YMnSi (P4/nmm), (100) surface, 7.7 Å film by DFT-PBEsol => theoretical bandgap energy 0.00 eV
Al3InSb2As2 (Cmm2) by PBE+D3 => theoretical bandgap energy 0.56 eV
PdSn4 (Ccce), (001) surface, 9.8 Å film by revPBE => theoretical bandgap energy 0.00 eV
Ba3GaN3 (P6_3/m), (0001) surface, 5.7 Å film by vdW-DF-C09 => theoretical bandgap energy 0.92 eV
MnCoB (Fmmm) by DFT-PBE => theoretical bandgap energy 0.00 eV
MgZnO2, (001) film, about 9 Å thick ({100} on the underlying cubic axes), with Sn for the outermost Zn by HSE06@PBE => theoretical bandgap energy 3.24 eV
In2SbI (P6_3mc) by HSE06@PBE => theoretical bandgap energy 0.95 eV
Zr2SSe3 (Cm) by PBE0@PBE => theoretical bandgap energy 1.93 eV
MgZn3O4 (Amm2), (010) surface, 11.7 Å film by HSE06@PBE (remark: doubtful: the k-points may have missed a band edge, or a crossing of bands) => theoretical bandgap energy 0.24 eV [expt.: Mg0.25Zn0.75O (alloy, wurtzite, P63mc): band gap 3.8 eV (film, 300 K, optical absorption)]
SnGeSb4Te8 (Cm) by PBE+D3(BJ) (remark: doubtful: the gap is so narrow that the bands may be crossed or inverted) => theoretical bandgap energy 0.08 eV
Sb2S3 (P-3m1), atomically thin sheet, 2 layers by HSE06@PBE => theoretical bandgap energy 0.93 eV [expt.: bulk Sb2S3 (orthorhombic layered stibnite, Pnma): band gap 1.73 eV (single crystal, UV-visible absorption)]
Ba2HfPbO6 (P4/mmm) by HSE06@PBE => theoretical bandgap energy 1.60 eV
AsP (P21) by r2SCAN+D3(BJ) (remark: doubtful: the gap is so narrow that the bands may be crossed or inverted) => theoretical bandgap energy 0.14 eV [expt.: AsP (alloy, Cmce): band gap 0.23 eV (FTIR absorption)]
Hf3ZrSSe7 (Cm), sheet, 2 layers by HSE06@PBE => theoretical bandgap energy 1.23 eV
Hf3N4 (Fd-3m) by DFT-HSE06 => theoretical bandgap energy 1.90 eV [expt.: Hf3N4 (I-43d): band gap 2.05 eV (soft X-ray absorption and emission spectroscopy)]
SiGeC2 (P-4m2), (100) surface, 11.0 Å film, hydrogen-capped by HSE06@PBE => theoretical bandgap energy 2.78 eV
CdZnTe2 (Cm) by HSE06@PBE => theoretical bandgap energy 1.62 eV
Sn2AsPCl2 (Pm), atomically thin sheet, 3 layers by SCAN => theoretical bandgap energy 0.00 eV
YCl3 (C2/m), sheet, 2 layers by PBE+D3(BJ) => theoretical bandgap energy 4.82 eV
monoclinic ZrO2 (P21/c), (001) surface, 10.4 Å film by PBE0@PBE => theoretical bandgap energy 6.20 eV [expt.: bulk ZrO2 (P21/c): band gap 5.5 eV]
SnGeSi2O8 (P1) by WC => theoretical bandgap energy 3.20 eV
In2NP (P3m1), (11-20) surface, 3.9 Å film by DFT-r2SCAN => theoretical bandgap energy 1.88 eV
MgScAlO4 (R3m), (11-20) surface, 4.9 Å film by DFT-PBE => theoretical bandgap energy 3.30 eV
hexagonal MoSi2 by DFT-HSE06 => theoretical bandgap energy 0.55 eV